Computed values

PbLi2Sn (Fm-3m)
functional: PET-OMat-S (machine-learned potential)
formation energy per atom: -0.3 eV atom⁻¹

Sn₂S₃Se (Cm, #8), under an applied pressure of 1.5 GPa
functional: DFT-LDA
orientationally averaged effective hole mass (harmonic average): 0.865 m0

Mo₂SSe₃ (P3̄m1, #164), (0001) in-plane biaxial strain of -1.6%
functional: HSE06@PBE
computed energy gap: 0.9 eV

MnCo₄Ni₃ (P4̄m2, #115)
functional: RPBE
remark: doubtful: it includes the strain energy of another functional's geometry
formation energy per atom: 0.0 eV atom⁻¹

La₂ScAlO₆ (R3̄, #148), uniaxial strain ε = +0.5% along [11̄00]
functional: DFT (PBEsol)
computed energy gap: 4.4 eV

tetragonal K₂SnCl₆, uniaxial strain ε = +1.5% along [001]
functional: DFT-LDA
remark: doubtful
orientationally averaged effective hole mass (harmonic average): 2.068 m0

Nb₂O₅ (Cmmm, #65), uniaxial strain ε = +1.2% along [100]
functional: HSE06@PBE
computed energy gap: 3.4 eV
measured: unstrained Nb2O5 (phase not stated): band gap = 3.49 eV

Pb2ZrTiO6 (Amm2), +2.25% biaxial strain in the (001) plane, other dimensions held
functional: DFT (PBEsol)
computed energy gap: 2.2 eV

rutile-type IrO₂, under biaxial strain of -2.25% in the (001) plane, other dimensions fixed
functional: DFT (PBEsol)
N(E) within ~0.2 eV of EF: 0.440 states/eV per atom
energy difference ΔE with respect to the unstrained lattice: 22.89 meV/atom
average in-plane stress (σxx + σyy)/2 (tensile > 0): -15.66 GPa

2H-WTe₂
functional: DFT (PBEsol)
computed energy gap: 0.8 eV
measured: WTe2 (6-layer polytype, Pmn21): band gap = 0.03 eV (film, doped, 2 layers, 10 K, ARPES)

HfPtS2Se2, sheet
functional: PBE0@PBE
remark: doubtful
EA: 4.7 eV

tetragonal gamma-LiAlO₂
functional: HSE06@PBE
computed energy gap: 6.4 eV

Si₃C₅ (P4̄3m, #215)
functional: GW (G₀W₀@PBE)
computed lowest direct band-gap energy E_dir: 2.177 eV

TiBrCl (P4/nmm, #129)
functional: SCAN
remark: doubtful
orientationally averaged effective hole mass (harmonic average): 3.415 m0

VO₂ (I4₁/amd, #141)
functional: DFT (PBEsol)
volume: 11 A^3/atom
measured: VO2 (P21/c): volume = 9.79 Å³/atom (diffraction)

Zr₂Ti₃N₅ (C2/m, #12), under an applied pressure of 1.5 GPa
functional: DFT (PBEsol)
volume: 10 A^3/atom

InGaAl₂O₆ (R3, #146), (0001) in-plane biaxial strain of -3.6%
functional: GW (G₀W₀@PBE)
computed lowest direct band-gap energy E_dir: 5.417 eV

half-Heusler MgCuSb, (001) in-plane biaxial strain of +0.75%
functional: PET-MAD-S 1.6 (machine-learned potential)
minimum optical phonon frequency ω_min at the Γ point (imaginary modes negative): 160.2 cm⁻¹

spinel ZnCr2S4 (Fd-3m)
functional: hybrid DFT (HSE06)
largest atomic spin magnetic moment: 3.074 μB

Sr₂ZrTiO₆ (Pmm2, #25)
functional: DFT-LDA
computed energy gap: 2.6 eV

VTaC₂ (R3̄m, #166), (0001) in-plane biaxial strain of +1%
functional: DFT (PBE)
perpendicular strain ε⊥ along the (0001) normal: -0.596 %

CdZnS₂ (R3m, #160)
functional: MACE-MPA-0 (machine-learned potential)
incompressibility: 57 GPa

MoPtNiAl₃ (Amm2, #38), uniaxial strain ε = +2.4% along [100]
functional: SCAN
N(E) within ~0.2 eV of EF: 0.411 states/eV per atom

Al5Sb4As (I-4)
functional: HSE06@PBE
computed lowest direct band-gap energy E_dir: 2.245 eV